Calculated properties

We ran rVV10 on Magnéli phase V5O9 and found that its lattice constant a is 5.527 Å, its lattice constant b is 7.067 Å, its lattice constant c is 8.442 Å, its cell angle α is 69.35 degrees, its cell angle β is 75.18 degrees and its cell angle γ is 70.95 degrees. In experiments on it, a = 5.47 Å (four-circle X-ray diffraction, on the paper's own axes).